First-principles data

| Crystal | Space group | Functional | Remark | ω_max(Γ) [1/cm] | experimental value |
|---|---|---|---|---|---|
| BaSbO3 | R-3 | r2SCAN | without LO-TO splitting | 606 | BaSbO3 (breathing-distorted cubic perovskite, Fm-3m): highest zone-centre phonon = 672 cm⁻¹ (powder, Raman scattering) |
| Tl2CdSiTe4 | I-42m | r2SCAN+rVV10 | without LO-TO splitting | 336 | - |
| PaO(IO4) | P212121 | r2SCAN | without LO-TO splitting | 808 | - |
| HfS2 | Pa-3 | r2SCAN+rVV10 | without LO-TO splitting | 360 | HfS2 (1T, P-3m1): highest zone-centre phonon = 340.2 cm⁻¹ (300 K, Raman scattering) |
| BaAl2O4 (barium aluminum oxide) | R3 | r2SCAN | without LO-TO splitting | 931 | - |
| GeRuTe | P21/c | r2SCAN | without LO-TO splitting | 258 | - |
| K2WSe4 (potassium tetraselenotungstate) | Pnma | r2SCAN+rVV10 | without LO-TO splitting | 330 | - |
| monoclinic sodium yttrium chloride | - | r2SCAN | without LO-TO splitting | 275 | - |
| LiBF4 (lithium borofluoride) | Cmcm | r2SCAN | without LO-TO splitting | 1111 | - |
| Ac2O2(C4O4) | C2/m | r2SCAN+rVV10 | without LO-TO splitting | 1828 | - |
| Zr3O4F4 | P-43m | r2SCAN | without LO-TO splitting | 679 | - |
| TlNi2S3 | P-3m1 | r2SCAN | without LO-TO splitting | 376 | - |
| TlIBrF | P21/m | r2SCAN+rVV10 | without LO-TO splitting | 292 | - |
| KAuSe | Cmme | r2SCAN+rVV10 | without LO-TO splitting | 249 | - |
| cinnabar-type mercury(II) selenide | P3221 | r2SCAN+D4 | without LO-TO splitting | 224 | HgSe (F-43m): highest zone-centre phonon = 133 cm⁻¹ (90 K, Raman scattering) |
| Na2WO4 (sodium wolframate) | Fddd | r2SCAN | without LO-TO splitting | 950 | Na2WO4 (cubic spinel, Fd-3m): highest zone-centre phonon = 925 cm⁻¹ (powder, 300 K, Raman spectroscopy) |
| UO3 | Pm-3m | r2SCAN+rVV10 | without LO-TO splitting | 454 | - |
| Y2BiPa3O12 | Cmmm | r2SCAN | without LO-TO splitting | 646 | - |
| Ba2ZnO3 | Cmcm | r2SCAN | without LO-TO splitting | 644 | - |
| MgBe2Cl6 | C2 | r2SCAN+rVV10 | without LO-TO splitting | 629 | - |
| CuSbTe2 (copper antimony ditelluride) | P3m1 | HSE06 | without LO-TO splitting | 170 | - |
| K2SiH6 (potassium hexahydridosilicate) | P63mc | r2SCAN | without LO-TO splitting | 1819 | K2SiH6 (Fm-3m): highest zone-centre phonon = 1739 cm⁻¹ (powder, Raman) |
| Ca5Si2N6 | C2/m | r2SCAN | without LO-TO splitting | 809 | - |
| LiSrN | P4/nmm | r2SCAN+rVV10 | without LO-TO splitting | 518 | - |
| LaBiO2Se | I4mm | r2SCAN | without LO-TO splitting | 434 | - |
| Na5Mg2AlF12 | R3 | r2SCAN | without LO-TO splitting | 644 | - |
| LaGaSe2 | R-3m | r2SCAN | without LO-TO splitting | 157 | - |
| Cs2PoS2 | Immm | r2SCAN | without LO-TO splitting | 252 | - |
| LiAsTe2 | R-3m | HSE06+D3 | without LO-TO splitting | 276 | - |
| PbPd(CN)4 | P2/c | r2SCAN+rVV10 | without LO-TO splitting | 2226 | - |
| Li3AlF6 (lithium aluminum hexafluoride) | R-3 | PBEsol | without LO-TO splitting | 596 | - |
| ScInS2 | R-3m | r2SCAN+rVV10 | without LO-TO splitting | 319 | - |